DFT results

cubic Cd2O12S3Tl2 (P2_13, cubic)
functional: r2SCAN0
atomic volume: 15 Å³/atom
expt.: volume 14.89 Å³/atom (295 K, diffraction)